Simulation summary

r²SCAN+rVV10 gives CdAl2Se4 in Fd-3m a volume per atom of 22.7 Å³/atom. Experiment gives CdAl2Se4 (I-4) a volume of 25.20 Å³/atom (diffraction).
r2SCAN gives tetragonal InPt7Ca2P3 in I-4m2 a volume per atom of 17.2 Å³/atom.
PBEsol gives orthorhombic W2C a volume per atom of 12.3 Å³/atom.
r2SCAN gives tetragonal Sn2Ba3 in P4/mbm a volume per atom of 43.2 Å³/atom.
r²SCAN+rVV10 gives monoclinic TiZnBi2O6 in Cm a volume per atom of 13.5 Å³/atom.
r²SCAN+rVV10 predicts that orthorhombic TcU2 in Cmmm (spin-paired calculation) has a volume per atom of 18.2 Å³/atom.
HSE06 gives monoclinic Al2Y4O9 in P2_1/c a volume per atom of 13.5 Å³/atom. In experiments on Al2Y4O9 (P21/c), the volume is 13.60 Å³/atom (293 K, diffraction).
HSE06 predicts that hexagonal Ta2Ba4O9 in P-62m has a volume per atom of 17.3 Å³/atom. In experiments on Ta2Ba4O9 (P63/m), the volume is 17.83 Å³/atom (diffraction).
r²SCAN+rVV10 gives monoclinic Al7Pd4Y3 in C2/m (spin-paired calculation) a volume per atom of 18.2 Å³/atom.
r²SCAN+rVV10 predicts that monoclinic SnBr4 in P2_1/c has a volume per atom of 35.5 Å³/atom. As measured, it has a volume of 38.96 Å³/atom (diffraction).
r2SCAN gives triclinic HgAu15Ag40 in P1 a volume per atom of 17.4 Å³/atom.
HSE06 gives Ba2MnRuO6 in R-3m a volume per atom of 13.3 Å³/atom.